Calculations on Ga2In3AlN6 (Amm2) (on the lattice of Sc2In3AlN6) with WC (remark: doubtful: the gap is so narrow that the bands may be crossed or inverted) yield a calculated band gap E_g of 0.07 eV.
Calculations on CuAu-ordered CuInSe2 ((001) biaxial strain, ε = +2%) with HSE06 (remark: doubtful: the pseudopotential, basis or grid may have caused an error) yield a calculated band gap E_g of 0.00 eV. Experimentally, unstrained CuInSe2 (chalcopyrite, I-42d) has a band gap of 1.02 eV (300 K).
With LDA, we obtain for trigonal Cd2SSe (P3m1) ((0001) in-plane biaxial strain of -3.6%, no out-of-plane cell relaxation) a calculated band gap E_g of 0.45 eV.
With HSE06@PBE, we obtain for hexagonal InNbC2 (P6_3mc) a calculated band gap E_g of 1.17 eV.
With r2SCAN+D4, we obtain for trigonal InGa2AlSe4 (P3m1) a calculated band gap E_g of 1.12 eV.
Calculations on rhombohedral LaYAl2O6 (R32) (uniaxially strained by -1.2% along [0001]) with vdW-DF-cx yield a calculated band gap E_g of 4.57 eV.
With LDA, we obtain for orthorhombic AlVSe4 (Cmmm) (P = 5 GPa) a calculated band gap E_g of 0.00 eV.
Calculations on monoclinic YGaAl2N4 (Cm) with HSE06 yield a calculated band gap E_g of 3.39 eV.
Calculations on Ba2LaSbO6 (R-3) with PBE yield a calculated band gap E_g of 4.17 eV.
Calculations on rhombohedral CsBiF4 (R-3m) (P = 3 GPa) with HSE06@PBE yield a calculated band gap E_g of 6.08 eV.
Calculations on rhombohedral Fe2Co3Mn3 (R-3m) with PBEsol yield a calculated band gap E_g of 0.00 eV.
With PBE, we obtain for orthorhombic GeSiO4 (Cmmm) (at the lattice parameters of HfSiO4) a calculated band gap E_g of 0.74 eV.
With r2SCAN, we obtain for monoclinic PtCu2NiSi4 (Pm) a calculated band gap E_g of 0.00 eV.
Calculations on tetragonal BaMg2PAs (P4mm) with HSE06 yield a calculated band gap E_g of 1.81 eV.
Calculations on orthorhombic Na4Au3 (Cmmm) ((001) biaxial strain, ε = -0.5%) with PBEsol yield a calculated band gap E_g of 0.00 eV.
Calculations on rocksalt PbSe (Fm-3m) (initially R3m) with HSEsol yield a calculated band gap E_g of 0.67 eV. In the lab, it shows a band gap of 0.26 eV (295 K, optical absorption edge).